Compound; Symmetry; System; Theory; Remark; Result; experiment
intermetallic TiAgAl; P63/mmc, hexagonal; -; r2SCAN meta-GGA; -; volume 16 Å³ per atom; -
Cu4Zn2SiGeS8; Pm, monoclinic; lattice fixed to that of Cu4Cd2SiGeS8; r2SCAN meta-GGA; -; lowest optical phonon at the zone centre (negative if imaginary) 65.29 cm⁻¹; -
KAg2YCl6; R-3; -; HSE06+BSE; -; "binding energy of the lowest direct exciton 1.270 eV; energy of the lowest bright exciton 3.680 eV; refractive index at 589 nm with excitons 1.837"; -
MgO; R3m; -; DFT-LDA; -; theoretical band gap 3.5 eV; MgO (rock-salt, Fm-3m): band gap 7.8 eV (approximate)
strontium manganese tin oxide Sr2MnSnO6; I4/m, tetragonal; -; DFT (PBEsol); -; energy of formation -2.3 eV per atom; -
In4NAs3; P3m1, trigonal; lattice fixed to that of In4NP3; r2SCAN meta-GGA; without LO-TO splitting; top optical phonon 537 cm⁻¹; -
Bi2WO6 (BWO); Aea2, orthorhombic; -; r2SCAN meta-GGA; doubtful: two programs disagree under PBEsol; theoretical band gap 2.5 eV; -
AgCd2AlSe4; I-42m; -; N12; -; energy of formation -0.5 eV per atom; -
AgReO4 (silver(I) perrhenate); I41/a, tetragonal; -; DFT (PBEsol); -; bulk modulus 49 GPa; bulk modulus 31 GPa
D022-MgAl3; -; -; PET-OMat-S (machine-learned potential); -; volume 18 Å³ per atom; -
vacancy-ordered double perovskite Cs2HfBr6; Fm-3m; -; r2SCAN meta-GGA; -; "lowest optical phonon at the zone centre (negative if imaginary) 31.58 cm⁻¹; mean lattice thermal conductivity at 300 K 0.284 W/(m K); mean lattice thermal conductivity at 300 K with a single isotope of each element 0.284 W/(m K)"; -
Li2SnGeSe3S; Cm, monoclinic; -; GLLB-SC; -; theoretical smallest direct gap 2.662 eV; -
ordered In0.5Ga0.5N; R-3m, rhombohedral; -; PET-OMAD-S (machine-learned potential); -; volume 11 Å³ per atom; -
intermetallic NbRu; Pmmn, orthorhombic; -; SG4; -; volume 16 Å³ per atom; NbRu (P4/mmm): volume 15.88 Å³/atom (diffraction)
Zr3S2Se4; P-3m1, trigonal; -; r2SCAN+rVV10; without LO-TO splitting; top optical phonon 327 cm⁻¹; -
Gd3GaO; Pm-3m; -3.6% uniaxial strain along [001]; HSE06 hybrid DFT; not the ground state; "density of states within about 0.2 eV of the Fermi level 0.402 states/eV per atom; spin polarisation near the Fermi level 35.40 %; largest spin moment on one atom 7.185 μB; energy relative to the unstrained cell 9.099 meV/atom; uniaxial stress, positive in tension -3.523 GPa"; -
SrGa2B2O7; R32; -; HSE06 hybrid DFT; -; theoretical smallest direct gap 5.746 eV; -
rubidium strontium bismuth bromide RbSrBiBr6; P312, trigonal; -; HSE06 hybrid DFT; -; theoretical band gap 4.5 eV; -
intermetallic BaLaCd2Zn2; P-3m1, trigonal; -; r2SCAN+SOC; -; volume 28 Å³ per atom; -
lithium zinc indium oxide LiZn2InO4; I-42m, tetragonal; -; PET-MAD-S 1.6 (machine-learned potential); -; bulk modulus 106 GPa; -
Z phase (NbCrN); -; sheared by +4.5% between the [100] and [001] axes; SevenNet-0 (machine-learned potential); without LO-TO splitting; top optical phonon 500 cm⁻¹; -
intermetallic Ta2FeCoNi4; Cmmm, orthorhombic; -; DFT (PBEsol); without LO-TO splitting; top optical phonon 270 cm⁻¹; -
CdBeSeTe; Pmm2, orthorhombic; -; DFT (PBEsol); -; volume 25 Å³ per atom; -
ordered PtS1.5Se0.5; Pm, monoclinic; -; rVV10; -; volume 20 Å³ per atom; -